Simulation summary

[r²SCAN] Ni2GaOF5 in #109: mean atomic volume = 10.8 A^3/atom
[r2SCAN+rVV10, for its lowest face] AgCuCl2 in R3m: specific surface energy = 0.29 J/m2, ionisation energy (IE) for this crystal face = 5.58 eV
[r2SCAN+U] doubly ordered perovskite NaYNiWO6: mean atomic volume = 11.3 A^3/atom; vs experimental value: volume = 11.32 Å³/atom (300 K, diffraction)
[r2SCAN+rVV10] RbBrF4 (rubidium tetrafluorobromate) in #140: ρ = 3.53 g cm⁻³, energy above the convex hull of competing phases = -61 meV atom⁻¹, cohesive energy = 2.75 eV atom⁻¹
[HSE] Tl3PaSe4 in I-43m: calculated band gap = 1.18 eV
[RPBE against the same mixture] TmRu3B2 in #191, compare: mixture: RPBE reaction energy for formation from the competing phases = -3 meV atom⁻¹
[r2SCAN+U] NaCoVSiO6 in C2: smaller of the donor d-orbital contribution to the VBM and the acceptor d-orbital contribution to the CBM = 66 %
[r²SCAN] Ac2MgS4 in #122: calculated band gap = 2.62 eV
[vdW-DF-cx] BiBr3 in C2/m: ρ = 5.18 g cm⁻³, energy above the convex hull of competing phases = -291 meV atom⁻¹; vs experimental value: BiBr3 (P21/c): density = 5720 kg/m³ (298 K)
[r²SCAN] Rb3LaF6 in #164: formation energy from the elements = -3.52 eV atom⁻¹
[r²SCAN] TiNbAlB6 in #187, no spin: bulk modulus B = 257 GPa
[r²SCAN] α-zirconium diantimonide: magnetic moment per atom = 0.00 μ_B/atom
[r2SCAN+rVV10] TlPbXeF3 in #129: mean atomic volume = 25.7 A^3/atom
[r2SCAN+U+rVV10] MnRuI6 in P312: maximum local magnetic moment = 4.49 μB, saturation magnetization = 0.13 T, unsigned degree of spin polarisation at EF = 100 %, energy change from FM to the most stable non-FM ordering = -61.9 meV per magnetic atom
[HSE] Fr2SeBr6 in #225: calculated smallest direct band-gap energy Eg,dir = 2.81 eV
[r²SCAN] Ba2CoRuO6 in P63mc: mean atomic volume = 13.1 A^3/atom
[PET-OMat, harmonic (on a structure that the potential relaxed and DFT didn't)] zircon-type europium arsenate: frequency of the softest zone-centre optic mode with a machine-learning interatomic potential (negative when imaginary) = 95 cm-1, highest zone-centre mode wavenumber from an ML force field neglecting LO/TO splitting = 800 cm-1, MLIP-predicted frequency of the softest cell-doubling mode (negative for an unstable mode) = 47 cm-1, largest imaginary phonon frequency from a machine-learning potential (given as negative, 0 if none) = 0 cm-1, highest phonon frequency from a machine-learned interatomic potential = 808 cm-1, first moment of the normalised phonon DOS from a machine-learned potential = 336 cm-1; vs experimental value: highest zone-centre phonon = 880.5 cm⁻¹ (1.5 K, Raman scattering)
[r2SCAN+U] AlV2O4 in I41/amd: ρ = 4.53 g cm⁻³, energy above the convex hull of competing phases = -49 meV atom⁻¹, DOS at EF = 0.12 per eV per atom
[r²SCAN] CaBeO2 in #152: ρ = 3.21 g cm⁻³, energy above the convex hull of competing phases = 33 meV atom⁻¹, cohesive energy = 5.96 eV atom⁻¹
[r²SCAN] L12 LaTl3: formation energy from the elements = -0.43 eV atom⁻¹; vs experimental value: formation enthalpy = -181 kJ/mol, or -0.468 eV/atom (AuCu3 type, 298 K, calorimetry)
[GGA-PBE] TlCrS2 in R-3m: ρ = 6.35 g cm⁻³, energy above the convex hull of competing phases = 39 meV atom⁻¹, cohesive energy = 3.63 eV atom⁻¹, DOS at EF = 0.15 per eV per atom
[r2SCAN+U] SrFe3O5 in #63: ρ = 5.48 g cm⁻³, energy above the convex hull of competing phases = 31 meV atom⁻¹
[r2SCAN+U] Pb2MnReO6 in #107: ρ = 8.96 g cm⁻³, energy above the convex hull of competing phases = 6 meV atom⁻¹
[r2SCAN+U] YBiCr2O8 in #22: formation energy from the elements = -2.21 eV atom⁻¹
[r²SCAN] Rb7Pt6Sb4 in #166: magnetic moment per atom = 0.00 μ_B/atom
[GGA-PBE] half-Heusler ZrNiBi: bulk modulus B = 103 GPa
[r2SCAN+D4] Bi2O2S (bismuth oxysulfide) in #62: magnetic moment per atom = 0.00 μ_B/atom
[r2SCAN+rVV10] PtSi2O6 in #136: mean atomic volume = 8.7 A^3/atom
[GGA-PBE] Li5CdSnBi in #160: ρ = 5.05 g cm⁻³, energy above the convex hull of competing phases = 14 meV atom⁻¹, cohesive energy = 2.23 eV atom⁻¹, DOS at EF = 0.08 per eV per atom
[HSE] Th2O3I2 in P-3m1: calculated band gap = 3.77 eV
[GGA-PBE] CrIr3 in P63/mmc: G = 177.4 GPa, Young's modulus E = 448 GPa
[GGA-PBE] EuCuO2 in R-3m: maximum local magnetic moment = 6.11 μB, saturation magnetization = 1.04 T, unsigned degree of spin polarisation at EF = 100 %, energy change from FM to the most stable non-FM ordering = 20 meV per magnetic atom